Calculated properties

[hybrid DFT (HSE06)] SnCdPAs (I212121, #24), -2% (100) biaxial strain: theoretical energy gap = 0.8 eV
[hybrid DFT (HSE06)] CaPtN (P4/mmm): theoretical energy gap = 0.0 eV
[hybrid DFT (HSE06)] Pb4SnTe5 (R-3m), -2% biaxial strain in the (0001) plane: theoretical energy gap = 0.6 eV; vs experimental value: Pb0.8Sn0.2Te (alloy, Fm-3m): band gap 0.21 eV (300 K, p-type, near-surface region, from extrapolation of capacitance curve, electrolyte capacitance-voltage)
[DFT (PBEsol)] AlScO3 (Pmn21, #31): theoretical energy gap = 3.5 eV
[DFT (r2SCAN)] NbTiPd2Cu2Al2 (P-4m2): theoretical energy gap = 0.0 eV
[DD-RSH-CAM] Sr2CdC3N6 (C2/m): theoretical energy gap = 5.3 eV
[DFT (r2SCAN)] Ti2Nb2CN3 (Pm, #6), lattice parameters set to Nb2W2CN3 values: theoretical energy gap = 0.0 eV
[hybrid DFT (HSE06)] PbZnP2 (I-42d, #122), (001) biaxial strain, ε_∥ = +3%, ε_⊥ = 0: theoretical energy gap = 0.3 eV
[DD-PBE0] Li2H6S3O (Cm): theoretical energy gap = 6.3 eV
[GW (G0W0@r²SCAN)] NbBiBa2O6 (C2/m, #12), under uniaxial strain of +0.8% in the [001] direction: theoretical energy gap = 3.0 eV; vs experimental value: NbBiBa2O6 (double perovskite, R-3): band gap 2.8 eV (film, 300 K, UV-vis-NIR absorption)
[hybrid DFT (HSE06)] ilmenite-type MgSiO3, under uniaxial strain of -0.75% in the [1-100] direction: theoretical energy gap = 8.2 eV; vs experimental value: unstrained MgSiO3 (enstatite, Pbca): band gap 8.8 eV (300 K, normal-incidence specular reflectance)
[M06-SX] Tl3YLa2Se6 (C2/m, #12): theoretical energy gap = 2.1 eV
[hybrid DFT (HSE06)] CaSi2 (P6/mmm, #191), lattice parameters set to BaSi2 values: theoretical energy gap = 0.0 eV; vs experimental value: unstrained CaSi2 (3-layer polytype, R-3m): band gap 0 eV (metallic, no gap)
[hybrid DFT (HSE06)] In2AuCu5 (I4/mmm, #139), lattice parameters set to Pd5AuIn2 values: theoretical energy gap = 0.0 eV
[HSE06+D3(BJ)] InSiTe2S (C2, #5): theoretical energy gap = 1.0 eV
[DD-RSH-CAM] Cu2B2S3Se (C2, #5): theoretical energy gap = 2.9 eV